Simulation summary

According to DFT (r2SCAN), wurtz-stannite Cu2HgSiS4 has a cell parameter a of 7.609 angstrom, a lattice constant b of 6.443 angstrom and a c of 6.266 angstrom. Experimentally, Cu2HgSiS4 (Pmn21) has a = 7.592, b = 6.484, c = 6.269 Å (cell quoted from ICSD entry 627928, on the paper's own axes).
At the DFT-PBEsol level, In3 Np1 [Pm-3m] shows a cell parameter a of 4.548 angstrom.
According to DFT (r2SCAN), C1 Hf3 N5 Zr3 [Pmm2] has a cell parameter a of 3.239 angstrom, a lattice constant b of 4.564 angstrom and a c of 9.732 angstrom.
According to DFT (r2SCAN), Hf substituting for Fe in rhombohedral BiFeO3 [R3c] (1 in 6) has a cell parameter a of 5.646 angstrom, a c of 13.96 angstrom, an average distance from the dopant site to its 6 nearest neighbors of 2.081 angstrom and a lattice volume change on a per-atom basis of 3.207 %.
According to DFT (r2SCAN), a Sb-on-Ga substitution in wurtzite GaAs [P63mc] (1/18 substitution) has a cell parameter a of 4.040 angstrom, a c of 6.619 angstrom, an average distance from the dopant site to its 4 nearest neighbors of 2.732 angstrom and a lattice volume change on a per-atom basis of 2.853 %.
According to DFT (r2SCAN), a Pd-on-P substitution (site 4 of 4) in black ZnP2 (6.25% Pd doping) has a cell parameter a of 8.796 angstrom, a lattice constant b of 7.275 angstrom, a c of 7.619 angstrom, an average distance from the dopant site to its 4 nearest neighbors of 2.423 angstrom and a lattice volume change on a per-atom basis of 1.029 %.
According to DFT (r2SCAN), a Se-on-P substitution (next to 3 Ti and 3 V) in C2 P2 Ti1 V3 [P3m1] (1/8 substitution) has a cell parameter a of 3.108 angstrom, a c of 10.99 angstrom, an average distance from the dopant site to its 6 nearest neighbors of 2.523 angstrom and a lattice volume change on a per-atom basis of 1.034 %.
According to r²SCAN+D3(BJ), Bi substituting for Se in Ta2CrS5Se [Cm] (1 in 4) has a cell parameter a of 5.713 angstrom, a lattice constant b of 9.820 angstrom, a c of 6.514 angstrom and a lattice volume change on a per-atom basis of 0.719 %.
According to DFT (r2SCAN), a Ge-on-Ga substitution in Ga6 N1 Ta10 [P-31m] (1/12 substitution) has a cell parameter a of 7.672 angstrom, a c of 5.238 angstrom, an average distance from the dopant site to its 12 nearest neighbors of 2.845 angstrom and a lattice volume change on a per-atom basis of -0.042 %.
According to DFT (r2SCAN), a Bi-on-Si substitution (next to 1 Ir, 7 Nb and 1 Si) in Ir1 Nb2 Si2 [C2/m] (1/12 substitution) has a cell parameter a of 10.18 angstrom, a lattice constant b of 3.831 angstrom, a c of 9.264 angstrom, an average distance from the dopant site to its 9 nearest neighbors of 2.873 angstrom and a lattice volume change on a per-atom basis of 2.882 %.
At the DFT (r2SCAN) level, Pd2 Pt1 Zr1 [P4/mmm] shows a cell parameter a of 3.985 angstrom and a c of 4.048 angstrom.
At the DFT (r2SCAN) level, an In-on-Si substitution in A15 Nb3Si (1/16 substitution) shows a cell parameter a of 5.112 angstrom, an average distance from the dopant site to its 12 nearest neighbors of 2.953 angstrom and a lattice volume change on a per-atom basis of 0.846 %.
At the DFT (r2SCAN) level, AgCu2SbTe4 [I-42m] shows a cell parameter a of 6.223 angstrom and a c of 12.21 angstrom.
According to DFT (r2SCAN), an In-on-Mg substitution in Mg2 Pd5 Y1 [I4/mmm] (1/8 substitution) has a cell parameter a of 4.203 angstrom, a c of 15.01 angstrom, an average distance from the dopant site to its 12 nearest neighbors of 2.824 angstrom and a lattice volume change on a per-atom basis of 0.756 %.
According to DFT (r2SCAN), a Si-on-As substitution (site 2 of 2) in As2 Ba2 Ge1 [P21/c] (1/16 substitution) has a cell parameter a of 8.823 angstrom, a lattice constant b of 9.762 angstrom, a c of 7.715 angstrom, an average distance from the dopant site to its nearest neighbor of 2.312 angstrom and a lattice volume change on a per-atom basis of 0.216 %.
At the DFT (r2SCAN) level, P1 S6 Sb1 Sn1 [R3] shows a cell parameter a of 6.286 angstrom and a c of 17.21 angstrom.